Formula, Space group, System, Theory, Remark, Result, measured
pyrite-type cobalt diselenide, -, -, LAK, in its own antiferromagnetic order, net magnetic moment μ 0.0 μB per atom, -
skutterudite cobalt triantimonide, -, r2SCAN-optimized structure, CAM-B3LYP, -, calculated band-gap energy 2.7 eV, "band gap = 0.03 eV (skutterudite, ultraviolet photoemission spectroscopy)"
AlB2-type MgB2, P6/mmm, -, r²SCAN+rVV10, -, E_form -0.2 eV per atom, formation enthalpy = -55.66 kJ/mol (calorimetry)
BiTaO4, Pnna, -, revPBE+D3, -, calculated band-gap energy 3.1 eV, "BiTaO4 (P-1): band gap = 2.77 eV (powder, UV-visible diffuse reflectance)"
tetragonal zircon bismuth vanadate, -, -, vdW-DF-cx, -, lattice constant a 7.312 Å; cell length c 6.433 Å, "a = 7.303 Å (dreyerite, zircon type, single crystal, X-ray diffraction)"
rock-salt CaO, Fm-3m, -, vdW-DF3-opt2, -, C33 231 GPa; C44 77.3 GPa; C66 77.3 GPa, "C44 = 80.32 GPa (rock salt, 298 K, sound velocities)"
D03-ordered triiron aluminide, -, -, GGA-PBE, -, net magnetic moment μ 1.5 μB per atom, saturation moment per atom = 1.3 μB
Ag1 As1 Se2, R-3m, -, HSE, -, lattice constant a 3.882 Å; cell length c 19.743 Å, "a = 3.915, c = 20.376 Å (diffraction)"
sanbornite (barium disilicate), -, -, r²SCAN+rVV10, -, calculated minimum direct energy gap 5.60 eV, -
Tl₂Te (thallium(I) telluride), C2/c, -, r²SCAN, -, E_form -0.4 eV per atom, formation enthalpy = -19.2 kcal/mol (298 K)
O20 P5 Rb3 Ti3, Pca2₁, -, DFT-LDA, -, lattice constant a 18.077 Å; lattice parameter b 6.258 Å; cell length c 14.658 Å, "a = 18.297, b = 6.304, c = 14.794 Å (orthorhombic, single crystal, 296.15 K, single-crystal XRD, on the paper's own axes)"
beta-potassium sulfate, -, -, r²SCAN+D4, -, V/N 15 Å³ per atom, "volume = 15.17 Å³/atom (50 K, diffraction)"